Simulation summary

When bulk GeO2 (rutile, P42/mnm) is measured, the band gap is 4.68 eV (10 K, optical absorption).
Task: estimate the hybrid DFT (HSE06) result for the (100) surface of GeO2 (P43212) (10.0 Å film).
Answer: calculated minimum vertical band gap 4.984 eV